Simulation summary

PBEsol run on MgZnO2 [P3m1], (11-20) surface, 8.2 Å film finished: mean distance to the nearest neighbour = 1.921 Å, distance between the film's outermost nuclei = 6.553 Å, shortest distance between two atoms = 1.862 Å
vdW-DF-cx run on cubic strontium titanium trioxide, neutral Sr monovacancy (VSr), 35-atom supercell, elemental reference states (remark: doubtful: it includes the strain energy of another functional's geometry) finished: formation energy = 9.46 eV
HSE06@PBE run on rhombohedral diindium trioxide(0001), d_slab = 9.7 Å finished: calculated band gap = 2.81 eV; vs experimental value: bulk In2O3 (rhombohedral (corundum-type), from the matched diffraction card and hexagonal indexing, R-3c): optical gap 3.08 eV (powder, UV-visible absorption)
PBE run on LiSbTi2S6 [R3], neutral Li-on-Ti antisite (site 2 of 2), 30-atom cell, from the pure elements finished: formation energy = 3.29 eV
MACE-MPA-0 (machine-learned potential) run on HfTiGe2Si2 [C2], (100) surface, 6.5 Å film finished: surface energy = 1.46 J/m2
PW91 run on tetragonal Fe2CsAs2 [No. 139] finished: density of states within about 0.2 eV of the Fermi level = 0.774 states/eV per atom, spin polarisation near the Fermi level = -66.52 %, largest spin moment on one atom = 1.011 μB
PBE run on CaF2-type nickel disilicide(111), d_slab = 15.6 Å finished: surface energy = 1.04 J/m2
LDA run on NbRu2Al [P4/mmm], (110) surface, 8.7 Å film finished: mean distance to the nearest neighbour = 2.561 Å, distance between the film's outermost nuclei = 6.649 Å, shortest distance between two atoms = 2.498 Å
r2SCAN run on PtAu [R-3m], neutral N interstitial, 32-atom cell finished: density of states within about 0.4 eV of the Fermi level = 0.511 states/eV per atom
LDA run on trigonal MoTaN2(10-10) [No. 164], d_slab = 7.4 Å finished: work function = 4.67 eV
r2SCAN run on orthorhombic SnGe3Si2N8 [No. 44], neutral Sn antisite on the Si site (SnSi), 28-atom supercell finished: mean outward shift of the defect site's first shell of neighbours = 0.171 Å, largest shift of a host atom = 0.216 Å
PBE run on orthorhombic Sn2GeSiO8(010) [No. 35], d_slab = 9.6 Å (remark: doubtful: it includes the strain energy of another functional's geometry) finished: surface energy = 0.93 J/m2
PBE run on rhombohedral NaSbSSe(11-20) [No. 160], d_slab = 4.1 Å finished: surface energy = 0.12 J/m2
PBE run on half-Heusler PtMnSb(110), d_slab = 4.4 Å finished: density of states within about 0.2 eV of the Fermi level = 0.735 states/eV per atom, spin polarisation near the Fermi level = 45.42 %, largest spin moment on one atom = 3.905 μB
PBE+D3(BJ) run on CdI2-type hafnium(IV) sulfide, isolated sheet, 3 layers thick finished: mean electron effective mass = 0.44 m_e
r²SCAN+rVV10 run on tetragonal Sc2AlN3(001) [No. 139], d_slab = 6.5 Å (remark: doubtful: it includes the strain energy of another functional's geometry) finished: surface energy = 1.32 J/m2
PET-OMat-S (machine-learned potential) run on triclinic AlGa3As4 [No. 1], neutral Al monovacancy (VAl), +1% equibiaxial strain in (001) ∥ cubic {311}, supercell size: 32 atoms, pure elemental reservoirs finished: formation energy = 3.37 eV
PBE run on MgCdHgTe3 [Imm2] finished: mean electron effective mass = 0.07 m_e
revPBE run on cubic GaInPt(110) [No. 216], d_slab = 4.4 Å finished: density of states within about 0.2 eV of the Fermi level = 0.557 states/eV per atom
LDA run on 3C-gallium monophosphide(110), d_slab = 3.9 Å finished: surface energy = 0.81 J/m2; vs experimental value: surface energy 0.94 J/m² ((110) face, fracture energy, fracture experiments)
MACE-MPA-0+D3(BJ) (machine-learned potential) run on monoclinic NbSeSBr2 [No. 12] finished: shear modulus (Hill average) = 20.66 GPa, Young's modulus (Hill average) = 51.57 GPa, Poisson's ratio (Hill average) = 0.248
SevenNet-l3i5 (machine-learned potential) run on tetragonal copper thiochromite (CuCr2S4) [No. 141], neutral Cr monovacancy (VCr), 28-atom supercell, elemental reference states finished: formation energy = 3.76 eV
PBEsol run on monoclinic Ti2ScLuO7 [No. 5] finished: formation energy = -3.39 eV/atom
PBEsol run on rhombohedral Al3In2As4Sb(11-20) [No. 160], d_slab = 4.2 Å finished: surface energy = 0.52 J/m2
PBE+D3(BJ) run on L12 Cu3Au(111), d_slab = 6.6 Å (remark: doubtful: it includes the strain energy of another functional's geometry) finished: surface energy = 1.87 J/m2
PBE+D3(BJ) run on In4TeSeS2 [P3m1] finished: lattice constant a = 4.033 Å, lattice constant c = 16.69 Å
PBEsol run on hexagonal MoTaS4 [No. 187] finished: density of states within about 0.4 eV of the Fermi level = 0.331 states/eV per atom
PBE run on orthorhombic ZnNiLaSi [No. 65] finished: density of states within about 0.2 eV of the Fermi level = 0.778 states/eV per atom, shear modulus (Hill average) = 38.19 GPa, Young's modulus (Hill average) = 100.4 GPa
PBE+D3(BJ) run on orthorhombic MoWSe2Te2 [No. 44], P substituting for Se (PSe) (next to 3 W), x_P = 25% finished: lattice constant a = 3.407 Å, lattice constant b = 26.11 Å, lattice constant c = 5.827 Å, mean distance from the doped site to its 3 nearest neighbours = 2.409 Å, change in volume per atom = -2.558 %
PBE run on Ta2W [P4/mmm], neutral W-on-Ta antisite (next to 8 Ta), 24-atom cell finished: density of states within about 0.4 eV of the Fermi level = 0.880 states/eV per atom
r2SCAN run on orthorhombic Ni2CoSi6 [No. 71] finished: density of states within about 0.4 eV of the Fermi level = 0.140 states/eV per atom
r2SCAN run on trigonal Al2GaIn3As6 [No. 156], neutral Ga antisite on the As site (GaAs) (site 2 of 6), 36-atom supercell finished: mean outward shift of the defect site's first shell of neighbours = 0.001 Å, largest shift of a host atom = 0.166 Å